DFT results

Formula, Symmetry, System, Method, Remark, Result, observed
tetragonal SiS2, I-42d, -, DFT (LDA), -, calculated largest eigenvalue gap in the neighborhood of the Fermi level 2.635 eV; calculated electronic gap between occupied and empty levels 2.635 eV, -
KVS₂O₈, "R3̄, no. 148", -, DFT-HSE06, doubtful, calculated largest eigenvalue gap in the neighborhood of the Fermi level 3.340 eV, -
delafossite ScCuO2, R-3m, -, PBEsol0, -, calculated largest eigenvalue gap in the neighborhood of the Fermi level 4.324 eV; calculated electronic gap between occupied and empty levels 4.324 eV, "optical gap = 3.88 eV (3-layer polytype, powder, UV-vis absorption spectra)"
Ca2Br3Cl, Pm, "Ag substituting for Ca (next to 5 Br and 1 Cl), 1 in 8", DFT-r2SCAN, -, calculated largest eigenvalue gap in the neighborhood of the Fermi level 4.190 eV; calculated electronic gap between occupied and empty levels 0.226 eV, -
Zr₃S₄Se₂, "P3̄m1, no. 164", -, HSE06+D3(BJ), -, calculated largest eigenvalue gap in the neighborhood of the Fermi level 1.278 eV; calculated electronic gap between occupied and empty levels 1.278 eV, -
chalcopyrite silver aluminum telluride, -, -, LMBJ, -, calculated largest eigenvalue gap in the neighborhood of the Fermi level 1.993 eV; calculated electronic gap between occupied and empty levels 1.993 eV, "band gap = 2.27 eV (chalcopyrite, 300 K)"
PbGeP₂O₈, "C2/c, no. 15", "indium substituting for germanium (In_{Ge}), 1-in-4 replacement", DD-RSH-CAM, -, calculated largest eigenvalue gap in the neighborhood of the Fermi level 5.800 eV; calculated electronic gap between occupied and empty levels 1.408 eV; total spin moment per cell 1 μ_B; largest single-site spin moment (m_max) 0.213 μ_B, -
Y3ScO6, Cmc21, "neutral Y-on-Sc antisite, 40-atom cell", B1WC, -, calculated largest eigenvalue gap in the neighborhood of the Fermi level 5.279 eV; calculated electronic gap between occupied and empty levels 5.279 eV, -